Calculated properties

## gray arsenic
DFT-LDA results
volume per atom: 21.3 Å3/atom
experiment: volume 21.30 Å³/atom (4 K, diffraction)

## HgGeS<sub>2</sub> (space group P-6m2, #187)
rev-vdW-DF2 results
remark: doubtful: the cell's symmetry or starting geometry may have kept it from a lower structure
volume per atom: 27.5 Å3/atom

## CaF2-type cobalt disilicide, uniaxially strained by +1.2% along [111]
CHGNet 0.3.0 (machine-learned potential) results
volume per atom: 12.9 Å3/atom
experiment: unstrained CoSi2 (Fm-3m): volume 12.87 Å³/atom (diffraction)

## Ta<sub>4</sub>WC<sub>5</sub> (space group I4/m, #87), uniaxially strained by +4.5% along [001]
DFT (PBE) results
volume per atom: 11.4 Å3/atom

## YCd<sub>3</sub> (space group Fm-3m, #225)
r2SCAN meta-GGA results
volume per atom: 22.7 Å3/atom
experiment: volume 25.45 Å³/atom (diffraction)

## Cd<sub>2</sub>SeTe (space group R3m, #160), under biaxial strain of -1% in the (0001) plane
r²SCAN+rVV10 results
volume per atom: 31.1 Å3/atom

## W<sub>2</sub>SSe<sub>3</sub> (space group P2/m, #10)
optB88-vdW results
volume per atom: 20.8 Å3/atom

## zinc manganite (space group Imma, #74)
DFT (PBE) results
volume per atom: 10.9 Å3/atom
experiment: ZnMn2O4 (I41/amd): volume 10.80 Å³/atom (diffraction)

## Co<sub>4</sub>GeSi<sub>3</sub> (space group P2<sub>1</sub>, #4)
DFT (PBEsol) results
volume per atom: 10.9 Å3/atom

## zinc tin antimonide (space group P-4m2, #115)
r²SCAN+SOC results
volume per atom: 31.5 Å3/atom

## Al<sub>2</sub>GaBAs<sub>4</sub> (space group P-42m, #111), under biaxial strain of -1.2% in the (001) plane
MACE-MPA-0 (machine-learned potential) results
volume per atom: 20.8 Å3/atom

## Fe2PtPdNi8 (space group P2/m), +3% biaxial strain in the (001) plane
DFT (PBE) results
volume per atom: 12.4 Å3/atom

## Pb<sub>5</sub>C<sub>4</sub>Ge (space group P3m1, #156), at a pressure of 1 GPa
DFT (PBEsol) results
volume per atom: 20.4 Å3/atom

## WMo<sub>3</sub>S<sub>8</sub> (space group P-6m2, #187), uniaxially strained by -0.75% along [11-20]
GFN1-xTB (tight binding) results
remark: doubtful: it relaxed to a cell whose proportions differ from the given one's by over 8%
volume per atom: 17.5 Å3/atom

## PbGeO<sub>2</sub> (space group P4/nmm, #129)
vdW-DF-cx results
volume per atom: 17.2 Å3/atom

## CsInS<sub>2</sub> (space group I4/mcm, #140)
r2SCAN meta-GGA results
volume per atom: 30.7 Å3/atom

## NaLiTa<sub>2</sub>O<sub>6</sub> (space group R3, #146), uniaxially strained by -3% along [1-100]
DFT (PBEsol) results
volume per atom: 11.1 Å3/atom

## lithium vanadium disulfide (space group P-3m1, #164)
PET-OMat-S (machine-learned potential) results
volume per atom: 14.8 Å3/atom
experiment: volume 15.19 Å³/atom (diffraction)

## La3MnPbO8 (space group Cmcm)
PBE+U results
volume per atom: 16.3 Å3/atom

## R8 silicon (space group R-3, #148)
SCC-DFTB (tight binding) results
volume per atom: 18.2 Å3/atom
experiment: Si (Fd-3m): volume 20.02 Å³/atom (298 K, diffraction)

## MgZnO<sub>2</sub> (space group R-3m, #166)
PBEsol+D3 results
volume per atom: 9.4 Å3/atom

## magnesium metasilicate (space group C2/m, #12), uniaxially strained by +0.75% along [010]
rigid-ion Morse (force field) results
volume per atom: 10.2 Å3/atom
experiment: unstrained MgSiO3 (Pbca): volume 10.39 Å³/atom (diffraction)

## Si<sub>3</sub>C<sub>2</sub>Ge (space group I-4m2, #119), under biaxial strain of -1.5% in the (001) plane
DFT (PBEsol) results
volume per atom: 12.8 Å3/atom

## Ta<sub>2</sub>MoVC<sub>4</sub> (space group C2/m, #12), under biaxial strain of +1% in the (001) plane
r2SCAN meta-GGA results
volume per atom: 10.6 Å3/atom

## BaHgF4 (space group R-3m)
PET-MAD-S 1.6 (machine-learned potential) results
volume per atom: 17.0 Å3/atom

## KGaSnO4 (space group P63)
MACE-MPA-0+D3(BJ) (machine-learned potential) results
volume per atom: 18.4 Å3/atom

## H2CdTiO4 (space group Pm)
DFT (PBEsol) results
volume per atom: 9.4 Å3/atom

## antifluorite magnesium stannide (space group Fm-3m, #225), at a pressure of 4.5 GPa
SCAN results
volume per atom: 23.7 Å3/atom
experiment: Mg2Sn (Fm-3m) at ambient pressure: volume 25.73 Å³/atom (diffraction)

## Hf<sub>2</sub>ZrSiO<sub>8</sub> (space group P-4m2, #115), at a pressure of 1.5 GPa
PET-OMAD-S (machine-learned potential) results
volume per atom: 10.4 Å3/atom

## Ga<sub>3</sub>NP<sub>2</sub> (space group P3m1, #156)
PET-OMAD-S (machine-learned potential) results
volume per atom: 17.0 Å3/atom

## 10H-ZnS (space group P63mc), +4.5% uniaxial strain along [0001]
DFT (PBE) results
volume per atom: 20.7 Å3/atom
experiment: unstrained ZnS (10-layer polytype, P63mc): volume 19.76 Å³/atom (diffraction)

## YScInN<sub>3</sub> (space group C2/m, #12), ordered, space group C2/m, 57% unlike pairs
r2SCAN meta-GGA results
volume per atom: 13.0 Å3/atom